Calculated properties

1. delafossite AgScO2 [R-3m]: hybrid DFT (HSE06) theoretical band-gap energy 3.5 eV [measured: optical gap 3.8 eV (powder, diffuse reflectance)]
2. Pd$_{5}$PbAs [P4/mmm]: DFT (r2SCAN) theoretical band-gap energy 0.0 eV
3. NiPdIn$_{2}$ [Pmm2], -1% equibiaxial strain in (001): hybrid DFT (HSE06) theoretical band-gap energy 0.0 eV
4. Ge$_{2}$Se$_{3}$ [R$\bar{3}$]: hybrid DFT (HSE06) theoretical band-gap energy 0.0 eV [measured: Ge2Se3 (amorphous): optical gap 1.8 eV]
5. WTa$_{2}$S$_{4}$Se$_{2}$ [P3m1]: HSE06+D3(BJ) theoretical band-gap energy 0.0 eV
6. ordered Sn$_{0.8}$Ge$_{0.2}$S$_{0.2}$Se$_{1.8}$ [Cm]: HSE06+D3(BJ) theoretical band-gap energy 1.0 eV
7. TaPd [P4/nmm], +1.5% equibiaxial strain in (001): OFR2 theoretical band-gap energy 0.0 eV
8. B2 PdAl, +0.5% strain applied along the [111] axis: hybrid DFT (HSE06) theoretical band-gap energy 0.0 eV
9. langasite-type Ca$_{3}$Ga$_{3}$Si$_{2}$TaO$_{14}$: hybrid DFT (HSE06) theoretical band-gap energy 5.8 eV
10. Hf$_{2}$SnS$_{4}$Se$_{2}$ [P3m1], at 2 gigapascals: r2SCAN+D3(BJ) theoretical band-gap energy 0.8 eV
11. Ag$_{3}$AsSe$_{3}$ [R3c], +0.75% equibiaxial strain in (0001): HSE06@PBE theoretical band-gap energy 1.5 eV
12. Tl3AsS3 [R3m], +1.6% biaxial strain in the (0001) plane: HSE06@PBE theoretical band-gap energy 1.3 eV
13. WTi2S2Se2Te2 [P3m1]: hybrid DFT (HSE06) theoretical band-gap energy 0.0 eV
14. Pb$_{3}$HgS$_{4}$ [Pmm2]: hybrid DFT (HSE06) theoretical band-gap energy 0.3 eV
15. ordered SbP$_{1.5}$As$_{0.5}$Ga [P3m1]: r2SCAN+D3(BJ) theoretical band-gap energy 0.0 eV
16. ordered CaAuGa$_{1.5}$Al$_{0.5}$ [Cm], at 2 gigapascals: DFT (PBEsol) theoretical band-gap energy 0.0 eV